Computed values

According to PET-OMAD-S (machine-learned potential), Li2ZnCdAs2 (P-4m2) has an average volume per atom of 18.5 A^3/atom.
At the PBEsol level, rock-salt FK shows an average volume per atom of 18.5 A^3/atom. Experimentally, FK (Fm-3m) has a volume of 19.11 Å³/atom (diffraction).
According to PET-OMat-S (machine-learned potential), NbVC (P3m1) has an average volume per atom of 12.6 A^3/atom.
According to r²SCAN, Si-II has an average volume per atom of 15.2 A^3/atom. Measurements on Si (Fd-3m) find a volume of 20.02 Å³/atom (diffraction).
At the PBEsol level, orthorhombic N4Ti3Zr (Cmmm) shows an average volume per atom of 10.0 A^3/atom.
At the r²SCAN level, trigonal GeMgN2 (P3m1) (under biaxial strain of -3% in the (0001) plane) shows an average volume per atom of 11.4 A^3/atom.
According to PBE, O3-NaO2Rh has an average volume per atom of 11.3 A^3/atom. In the lab, it shows a volume of 10.75 Å³/atom (diffraction).
According to PET-OMAD-S (machine-learned potential), TiNiSb (F-43m) has an average volume per atom of 16.9 A^3/atom. Experimentally, TiNiSb (F-43m) has a volume of 16.87 Å³/atom (diffraction).
According to PBEsol, zinc-blende GaP (F-43m) has an average volume per atom of 20.1 A^3/atom. Measurements on it find a volume of 20.24 Å³/atom (diffraction).
At the r²SCAN level, bcc Mo shows an average volume per atom of 15.7 A^3/atom. In the lab, it shows a volume of 15.58 Å³/atom (diffraction).
At the PET-OMAD-S (machine-learned potential) level, cubic SSr4Te3 (Pm-3m) shows an average volume per atom of 33.8 A^3/atom.
According to SevenNet-l3i5+D3(BJ) (machine-learned potential), cubic MgO4Sr3 (Pm-3m) has an average volume per atom of 15.6 A^3/atom.
According to r²SCAN, NaCl-type SY (under biaxial strain of -0.8% in the (001) plane) has an average volume per atom of 20.8 A^3/atom. As measured, unstrained SY (Fm-3m) has a volume of 20.65 Å³/atom (diffraction).
At the LDA+U level, MgCaO2 (R-3m) shows an average volume per atom of 11.0 A^3/atom.
At the PBEsol level, rock-salt CNb (Fm-3m) (under biaxial strain of +1.6% in the (001) plane) shows an average volume per atom of 11.3 A^3/atom. When unstrained CNb (Fm-3m) is measured, the volume is 11.16 Å³/atom (diffraction).
At the rigid-ion Morse (force field) level, ZnO (F-43m) (at 1.5 GPa) shows an average volume per atom of 11.5 A^3/atom. Experiment gives ZnO (P63mc) at ambient pressure a volume of 11.90 Å³/atom (298 K, diffraction).
At the PBEsol level, zinc-blende AsGa (under biaxial strain of -1.5% in the (001) plane) shows an average volume per atom of 22.3 A^3/atom. Measurements on unstrained AsGa (F-43m) find a volume of 22.59 Å³/atom (diffraction).
According to LDA, hexagonal Si2Y has an average volume per atom of 18.2 A^3/atom. When it is measured, the volume is 17.71 Å³/atom (diffraction).
At the PBE level, hexagonal close-packed Li shows an average volume per atom of 20.3 A^3/atom. When it is measured, the volume is 21.34 Å³/atom (78 K, diffraction).
According to PET-OMAD-S (machine-learned potential), fcc Ir (Fm-3m) (pressure: 8 GPa) has an average volume per atom of 13.8 A^3/atom. In experiments on Ir (Fm-3m) at ambient pressure, the volume is 14.15 Å³/atom (diffraction).
At the r²SCAN level, ZB InP (under biaxial strain of +2% in the (111) plane) shows an average volume per atom of 26.4 A^3/atom. In experiments on unstrained InP (F-43m), the volume is 25.03 Å³/atom (diffraction).
According to PBEsol+D3(BJ), zinc-blende BP has an average volume per atom of 11.3 A^3/atom. Measurements on it find a volume of 11.77 Å³/atom (diffraction).
At the PBEsol level, cubic NbW (Pm-3m) shows an average volume per atom of 16.4 A^3/atom.
According to r²SCAN, Cu3Au-type TiZn3 has an average volume per atom of 14.6 A^3/atom. When it is measured, the volume is 15.20 Å³/atom (diffraction).